Formula  Symmetry  experiment  Functional  Result
CdP4  P21/c, #14  a = 5.27, b = 5.19, c = 7.66 Å (X-ray diffraction, on the paper's own axes)  B3LYP  a 5.404 Å; lattice parameter b 5.273 Å; c lattice constant 7.791 Å; beta 99.80 °
monoclinic Ag2Te  -  formation enthalpy -0.124 eV/atom (298.15 K)  revPBE+D3  formation energy from the elements -0.02 eV per atom